Within MACE-MPA-0 (machine-learned potential), NbNO in C2/m is found to have a cell volume per atom of 14 Å^3/atom. When NbNO (P21/c) is measured, the volume is 10.65 Å³/atom (diffraction).

Within HISS, the cobalt boride Co2B in I4/mmm (remark: doubtful) is found to have a cell volume per atom of 11 Å^3/atom. When Co2B (I4/mcm) is measured, the volume is 8.85 Å³/atom (diffraction).